First-principles data

Tm2Ti2O7 (Fd-3m); r2SCAN meta-GGA (remark: without LO-TO splitting); highest optical phonon frequency at Γ 802 cm⁻¹
Y2C3 (I-43d); r2SCAN meta-GGA (remark: has imaginary modes; without LO-TO splitting); highest optical phonon frequency at Γ 1454 cm⁻¹
GaSb3(PO4)6 (R3); r2SCAN meta-GGA (remark: without LO-TO splitting); highest optical phonon frequency at Γ 1315 cm⁻¹
BaAsF5 (P-1, No. 2); r2SCAN meta-GGA (remark: without LO-TO splitting); highest optical phonon frequency at Γ 606 cm⁻¹
cupric tetrafluoroborate (C2/m, No. 12); r2SCAN+rVV10 (remark: without LO-TO splitting); highest optical phonon frequency at Γ 1257 cm⁻¹
LaYIn2Se4 (P2/m); r2SCAN+rVV10 (remark: without LO-TO splitting); highest optical phonon frequency at Γ 182 cm⁻¹
orthorhombic barium silicide (Pnma, No. 62); r2SCAN meta-GGA (remark: without LO-TO splitting); highest optical phonon frequency at Γ 507 cm⁻¹ [experiment: BaSi2 (orthorhombic, Pnma): highest zone-centre phonon = 486 cm⁻¹ (film, Raman microscopy)]
Sr2Ni(SeO3)3 (P-1, No. 2); r2SCAN+U (remark: without LO-TO splitting); highest optical phonon frequency at Γ 845 cm⁻¹